DFT results

| formula | symmetry | case | theory | remark | calculated smallest valence-to-conduction band gap at the same k-point [eV] | experiment |
|---|---|---|---|---|---|---|
| WSeTe | - | sheet, -1% uniaxial strain in its plane, at right angles to a shortest lattice vector | HSE06 | - | 1.931 | - |
| AuO$_2$Sc | P6$_3$/mmc | +3% biaxial strain parallel to (0001) | RPBE | - | 2.134 | - |
| InGaZnO4 | R3m | +2.4% uniaxial strain along [11-20] | LDA | - | 0.880 | unstrained InGaZnO4 (R-3m): band gap = 3.27 eV (powder, optical gap) |
| AgAlS2 | P3m1 | +2% uniaxial strain along [1-100] | PBE0@PBE | - | 3.731 | unstrained AgAlS2 (chalcopyrite, I-42d): band gap = 3.13 eV |
| HfO$_7$SiY$_2$ | Cm | uniaxial strain ∥ [001]: +0.5% | PBE0@PBE | - | 7.352 | - |
| CdI2-type Se$_2$Sn | - | - | LDA | - | 0.674 | smallest direct gap = 1.62 eV (optical measurement) |
| S$_2$SeZn$_3$ | P3m1 | - | PW91 | - | 1.501 | - |
| Pb4SnS2Te3 | C2/m | +1% biaxial strain in the (001) plane | HSE06 | - | 0.485 | - |
| In2AlN3 | P3m1 | - | LDA | - | 0.445 | - |
| O$_6$PbSn$_2$Sr | P-6m2 | at p = 1.5 GPa | r2SCAN+rVV10 | - | 3.143 | - |
| luzonite-type In$_{0.25}$Ga$_{0.75}$As | - | - | GW (G0W0 from PBE) | - | 0.867 | In0.25Ga0.75As (alloy, F-43m): band gap = 1.18 eV (film, strained on GaAs, optical measurement) |
| 4H-GaSe | - | uniaxial strain ∥ [11-20]: -0.5% | HSE06@PBE | - | 1.742 | GaSe (P63mc): band gap = 2.3 eV (film, 3 layers, 77 K, scanning tunnelling spectroscopy) |
| ordered InP$_{0.2}$As$_{0.8}$ | R3m | - | PBE0 | - | 1.245 | - |
| GeSSnTe | P4/mmm | at p = 8 GPa | WC | doubtful: the gap is so narrow that the bands may be crossed or inverted | 0.282 | - |
| B2PN | - | sheet, +1.6% uniaxial strain along a shortest lattice vector | GFN1-xTB (tight binding) | - | 1.696 | - |
| AlB$_2$GaN$_4$ | Amm2 | uniaxial strain ∥ [001]: +2% | GW (G0W0 from PBEsol) | - | 4.630 | - |
| Sc2AlN3 | Immm | +0.5% biaxial strain in the (001) plane | optB88-vdW | - | 1.667 | - |
| paraelectric LiNbO3 | R-3c | -3% biaxial strain in the (11-20) plane | LDA | - | 2.510 | unstrained LiNbO3 (R3c): smallest direct gap = 3.8 eV (single crystal, optical absorption) |
| BaO$_6$SrZr$_2$ | P4/mmm | at p = 3 GPa | r2SCAN | - | 3.889 | - |
| BLiS$_2$ | R3m | at p = 4 GPa | PBE0@PBE | - | 3.065 | - |
| wurtzite SeZn | P6$_3$mc | uniaxial strain ∥ [0001]: +0.8% | LDA | - | 1.483 | unstrained SeZn (wurtzite, P63mc): band gap = 2.8 eV (300 K, direct) |
| HfS$_2$Se$_2$Sn | P3m1 | (0001) in-plane biaxial strain of -3.6%, no out-of-plane cell relaxation | PBE0 | - | 2.441 | - |
| GaSe$_2$Tl | I4/mcm | - | GW (G0W0 from PBE) | - | 1.162 | - |
| Br$_2$Mg | R-3m | - | HSE06@PBE | - | 5.574 | Br2Mg (P-3m1): band gap = 8.2 eV |
| In4Ga2Se5S | - | sheet | PBE | - | 1.913 | - |
| ordered CaTe$_{0.5}$Se$_{0.5}$ | P4mm | P4mm site ordering, fraction of unlike pairs = 50% | HSE06 | - | 2.380 | - |
| As$_2$Ga$_3$P | I-4m2 | - | HSEsol | - | 1.377 | - |
| Cl$_2$Sr | Pnnm | in the unit cell of CaCl$_2$ | HSE06 | - | 6.891 | unstrained Cl2Sr (Fm-3m): band gap = 7.5 eV |
| GeSnO3 | Amm2 | - | GW (G0W0 from PBE) | - | 3.342 | - |
| NbO$_8$TaY$_2$ | P2 | - | PBE | - | 3.811 | - |
| O$_5$Ta$_2$ | I4/mmm | - | PBE0@PBE | - | 4.137 | O5Ta2 (Amm2): band gap = 4.0 eV (powder, diffuse reflectance) |
| L21 Fe$_2$SnTi | - | +2.25% shear, axes [001] and [110] | r2SCAN | - | 0.370 | - |